First-principles data

* AlSe2 in #164: OFR2 theoretical E_g 0.00 eV
* B3GaN2P2, sheet: GGA-PBEsol theoretical E_g 1.48 eV
* SSeSi in #49: HSE06+D3 theoretical E_g 3.10 eV
* S7SeTi2Zr2 in #8: HSE theoretical E_g 0.65 eV
* NbO8Sc2V in #119, on the lattice of Y2NbVO8: r²SCAN theoretical E_g 3.25 eV
* BeCaTe2 in #122: GGA-PBEsol (remark: doubtful: it relaxed to a cell whose proportions differ from the given one's by over 8%) theoretical E_g 1.39 eV
* CaLa2O6Si in #148: HSE theoretical E_g 6.17 eV
* SrSnO3 in Imma, at 10 GPa: LC-ωPBE theoretical E_g 9.78 eV [experiment: SrSnO3 (Pnma) at ambient pressure: band gap = 3.9 eV (powder, 295 K, UV-Vis-NIR reflectance)]
* Y6As2SbBi3 in C2/m, -1.5% uniaxial strain along [100]: GGA-PBEsol theoretical E_g 0.00 eV
* Mo3GaC2 in P63/mmc, on the lattice of Nb3GaC2: GGA-PBEsol theoretical E_g 0.00 eV
* MgMoZr2 in #123: HSE theoretical E_g 0.00 eV
* CrPS3 in C2/m, on the lattice of CrPSe3: HSE theoretical E_g 0.00 eV
* Ag3Ba2Ga3SrY3 in #44: GGA-PBEsol theoretical E_g 0.00 eV
* As2CdFr2Zn in #187, +1.5% biaxial strain in the (0001) plane, other dimensions held: HSEsol+SOC (remark: doubtful: so small a gap may close between the k-points) theoretical E_g 0.02 eV
* Fe2PdTi3 in #123, +3% biaxial strain in the (001) plane: vdW-DF theoretical E_g 0.00 eV
* SrMg2Ir4Si4 in I-42m: mTASK theoretical E_g 0.00 eV
* C14H12N2O4 in #2: HSE06+D3(BJ) theoretical E_g 4.03 eV
* AgF6Rb2Tl in #12, -2% uniaxial strain along [100]: r²SCAN theoretical E_g 0.94 eV
* Hf3S8Zr in #166: r²SCAN0 theoretical E_g 2.59 eV
* AsAuC2Mn4 in #187: HSE theoretical E_g 0.00 eV
* TiSiC2 in P63mc, +1.5% uniaxial strain along [11-20], other dimensions held: HSE03 theoretical E_g 1.75 eV
* trirutile O6Ta2Zn: N12-SX theoretical E_g 4.68 eV [experiment: O6Ta2Zn (Pbcn): band gap = 4.36 eV]
* C32H30O8S2 in P-1, at 2 GPa: rev-vdW-DF2 theoretical E_g 0.71 eV
* AuBr3 in R-3m: HSE theoretical E_g 0.00 eV